Experimentally, Gd (P63/mmc) has a bulk modulus of 37.6 GPa (298 K). When hcp gadolinium is calculated with optB88-vdW, the bulk modulus B is 37 GPa.

In the lab, YPtSb (F-43m) shows a volume of 23.05 Å³/atom (diffraction). We ran HSE06+D3 on half-Heusler yttrium platinum antimonide and found that its mean atomic volume is 22.5 Å³/atom.

When CdI2-type titanium dichloride [P-3m1, #164] is calculated with PBE0 (remark: in its own antiferromagnetic order), the net magnetization is 0.00 μB/atom.

When monoclinic CdBi2S4 [C2/m, #12] is calculated with MS2, the mean atomic volume is 24.6 Å³/atom.

When ZrO2 (baddeleyite, P21/c) is measured, the size of the birefringence is 0.07 (single crystal, at 589 nm). When ZrO2 (tetragonal, P42/nmc) is measured, the refractive index is 2.05 (film, visible region, approximate). When t-zirconia is calculated with HSEsol (remark: of the electrons alone, at long wavelengths), the optical index n is 2.19 and the birefringence is 0.0884.

In the lab, ZnSe (F-43m) shows a bulk modulus of 62.5 GPa. We ran PBE0 on zinc-blende ZnSe [F-43m, #216] and found that its bulk modulus B is 63 GPa.

When scheelite-type barium tungstate is calculated with PBEsol, harmonic, on the crystal relaxed again in that, the highest Γ phonon frequency (with NAC) is 920 cm-1.

When PbCl2-type thorium disulfide is calculated with vdW-DF2, the theoretical smallest valence-to-conduction band separation at the same k-point is 1.46 eV.

Measurements on AlSb (F-43m) find a = 6.136 Å (zincblende, 298 K). We ran rVV10 on cubic aluminum antimonide (AlSb) [F-43m, #216] and found that its unit cell dimension a is 6.250 angstrom.

As measured, Na2Te (Fm-3m) has a = 7.329 Å (antifluorite). When cubic sodium telluride (Na2Te) [Fm-3m, #225] is calculated with DFT-PBE, the unit cell dimension a is 7.333 angstrom.

As measured, Zr3N4 (I-43d) has a band gap of 1.6 eV (cubic Th3P4 type, direct; spectroscopy combined with theory, soft X-ray spectroscopy). When c-zirconium(IV) nitride is calculated with HSEsol, the theoretical band gap is 1.54 eV.

When cubic Ga4Mn [Im-3m, #229] is calculated with MS2 (remark: in its own antiferromagnetic order), the net magnetization is 0.00 μB/atom.

Measurements on Mg(OH)2 (P-3m1) find a highest zone-centre phonon of 3698 cm⁻¹ (brucite, powder, FTIR). When brucite magnesium hydroxide is calculated with LAK (remark: without LO-TO splitting), the highest phonon wavenumber at q = 0 (without LO–TO splitting) is 3850 cm-1.

In the lab, SbSI (Pnma) shows an optical gap of 1.95 eV (paraelectric, 300 K, optical absorption edge). We ran evGW0 on paraelectric antimony sulfoiodide (geometry optimized at the r²SCAN+rVV10 level) and found that its theoretical band gap is 2.58 eV.

Experiment gives Sb (R-3m) a bulk modulus of 42 GPa (298 K). When gray antimony (Sb) is calculated with SCAN, the bulk modulus B is 51 GPa.

We ran rev-vdW-DF2, Reuss's bound, as under hydrostatic pressure on CsTi3Bi5 [P6/mmm] and found that its bulk modulus B is 22 GPa.